First-principles data

Calculations on barium gallium zirconium selenide (Ba2GaZrSe5) (space group No. 36) with r²SCAN+rVV10 yield a mean atomic volume of 28.0 Å^3/atom. Calculations on LiLa2WO6 (space group P21/c) with r²SCAN+U yield a maximum integrated spin magnetization within an atomic sphere of 0.41 μB, a mean spin-splitting energy over the uppermost 1 eV of the occupied bands of 0.009 eV, a mean spin-splitting energy over the first 1 eV of the unoccupied bands of 0.010 eV and an energy of the most stable non-altermagnetic spin configuration with respect to the most stable altermagnetic one of 0.5 meV per magnetic atom. Calculations on vanadium nickel antimonide (VNi9Sb2) (space group No. 123) with r2SCAN yield a Sb quadrupolar coupling magnitude of 36.9 MHz and a frequency of the uppermost Sb NQR line of 11.1 MHz. With r²SCAN+U, we obtain for CoTi4(PO4)6 (space group No. 148) an electron effective mass of 26.00 m_0. With r2SCAN, we obtain for Y2Pt4AgGa3 (space group P-4m2) a perceptual lightness L* of 77, a color coordinate a* of 3, a yellowness (b*) of 13 and a C* value in CIELAB color space of 13. With r2SCAN, we obtain for the Y-Pt-In-Ga compound Y2Pt4InGa3 (space group No. 115) a wavelength of the reflectance dip of 400 nm and a minimum reflectance of the dip of 36 %. With r²SCAN+rVV10, we obtain for C4H8Cl3MoO2 (space group No. 2) a computed direct band gap of 1.69 eV. With r²SCAN+U, we obtain for Cd(VO)2(PO4)2 (space group No. 14) a hole effective mass along the a axis of 2.3 m_0. With r2SCAN, we obtain for the Ta-Ni-Pt compound TaNiPt4 (space group No. 65) a Re(ε) at 633 nm of -6.0 and an ε2 at 633 nm of 37. With r2SCAN, we obtain for barium magnesium nickel hydride (BaMgNiH4) (space group No. 198) a splitting of the top two valence bands of 0.00 eV. Calculations on beryllium manganese selenide (Be4MnSe5) (space group No. 82) with r2SCAN yield a formation energy from the elements of -0.90 eV per atom. With r²SCAN+U, we obtain for iron iridium oxide (Fe2IrO6) (space group No. 136) a mean atoms-in-molecules (AIM) charge on Fe of 1.96 e, a mean atoms-in-molecules (AIM) charge on Ir of 2.26 e and a mean atoms-in-molecules (AIM) charge on O of -1.03 e. With r2SCAN, we obtain for the Zr-Fe-Zn compound ZrFeZn11 (space group No. 12) a magnetization M of 0.00 Bohr magnetons per atom. With r2SCAN, we obtain for LaNi2Au (space group Pmma) a reflectivity at 450 nm of 52 %, a reflectivity at 550 nm of 54 %, a reflectivity at 633 nm of 54 % and a reflectivity at 650 nm of 55 %. Calculations on KSrBe2(BO3)2F (space group No. 176) with r2SCAN yield a mean atoms-in-molecules (AIM) basin volume for K of 17.9 Å³, a mean atoms-in-molecules (AIM) basin volume for Sr of 16.5 Å³, a mean atoms-in-molecules (AIM) basin volume for Be of 1.4 Å³, a mean atoms-in-molecules (AIM) basin volume for B of 1.7 Å³, a mean atoms-in-molecules (AIM) basin volume for O of 15.7 Å³ and a mean atoms-in-molecules (AIM) basin volume for F of 13.7 Å³. Calculations on CrSiF6 (space group No. 2) with r²SCAN+U yield a site-projected magnetic moment of Cr of 3.19 μB. Calculations on CeMnNi4 (space group F-43m) with r2SCAN yield a plasma frequency of 1.92 eV, a root-mean-square Fermi velocity of 2.21 ×10⁵ m/s, a ρ·λ of 32.7 ×10⁻¹⁶ Ω m² and a current spin polarization of 17 %. Calculations on niobium molybdenum oxide (Nb9MoO25) (space group No. 5) with HSE06 yield an effective mass of holes mh along the highest-mass direction of 27 m_0, an effective hole mass for density of states calculations of 5.2 m_0 and an effective valence band density of states (300 K) of 3e+20 per cm³. With r2SCAN, we obtain for lanthanum bismuth copper sulfide (La2BiCuS5) (space group No. 62) a Cu 3d orbital occupancy per atom of 9.7, a centroid of the occupied Cu 3d PDOS (E_VBM = 0) of -1.87 eV, a S 3p orbital occupancy per atom of 4.7 and a centroid of the occupied S 3p PDOS (E_VBM = 0) of -2.93 eV. With r2SCAN, we obtain for the Co-Ir-Pt compound Co3IrPt4 (space group No. 51) a total DOS at the Fermi energy calculated with SOC of 0.77 per eV per atom and a spin-orbit-corrected cohesive energy E_coh of 5.17 eV per atom. With r2SCAN, we obtain for thorium molybdenum nitride (Th3MoN6) (space group No. 36) a mean atoms-in-molecules (AIM) charge on Th of 2.50 e, a mean atoms-in-molecules (AIM) charge on Mo of 2.14 e and a mean atoms-in-molecules (AIM) charge on N of -1.61 e. Calculations on the Y-Ru-Ga compound Y3Ru2Ga9 (space group No. 71) with r2SCAN yield a resistivity–mean free path product along the worst axis of 71.3 ×10⁻¹⁶ Ω m². With r2SCAN, we obtain for ThH2S (space group No. 59) a formation energy from the elements of -1.27 eV per atom. With r²SCAN+rVV10, we obtain for InBr (space group I41/amd) a mean atomic volume of 31.2 Å^3/atom. As measured, InBr (Cmcm) has a volume of 32.67 Å³/atom (diffraction).